Benchmark for CeIrIn5 (P4/mmm)

C13
- calculated, r²SCAN: 50 GPa
- lab: 53.1 GPa (tetragonal, single crystal, 295 K, resonant ultrasound)

C12
- calculated, r²SCAN: 36.7 GPa
- lab: 41.3 GPa (tetragonal, single crystal, 295 K, resonant ultrasound)

Bulk modulus
- calculated, r²SCAN: 78.4 GPa
- lab: 87.6 GPa (tetragonal HoCoGa5 type, powder, 295 K, high-pressure x-ray diffraction)